rhombohedral TaZr₃Mo₃Al (space group R3, #146) by PET-OMAD-S (machine-learned potential) -> formation energy -0.05 eV per atom
Sn2In2STe4 (space group P-3m1) by LAK -> calculated band gap 0.00 eV
tetragonal ordered Ga₀.₄Al₀.₆Bi (space group I4̄m2, #119), lattice fixed to that of Ga₂Al₃Sb₅ by PET-OMat-S+D3(BJ) (machine-learned potential) (remark: without LO-TO splitting) -> highest zone-center phonon 343 cm⁻¹
hexagonal ZnTe (zinc telluride) (space group P6₄22, #181), uniaxially strained by +2.25% along [0001], zero transverse strain by LDA (remark: without LO-TO splitting) -> highest zone-center phonon 194 cm⁻¹; vs experimental value: unstrained ZnTe (zinc blende, F-43m): highest zone-centre phonon 177 cm⁻¹ (single crystal, 300 K, off-resonance Raman)
tetragonal Ti₄Al (space group I4/m, #87), lattice fixed to that of Zr₄Al by HSE06 -> magnetic moment 0.52 μB per atom
tetragonal Rb₂CaCl₂I₂ (space group I4/mmm, #139), (001) biaxial strain, ε = -1% by PBEsol -> volume 36.5 Å³ per atom
triclinic Cu₂ZnGeTeSe₃ (space group P1, #1) by SevenNet-l3i5 (machine-learned potential) -> transverse speed of sound in a polycrystal 1.902 km/s, elastic Debye temperature 221.1 K
ScAgGaSn (space group Pmmm) by HSE06 -> formation energy -0.40 eV per atom